Simulation summary

delta-AuSn (P63/mmc) / r2SCAN / V/N 23.0 Å³/atom; vs lab value: volume 22.35 Å³/atom (diffraction)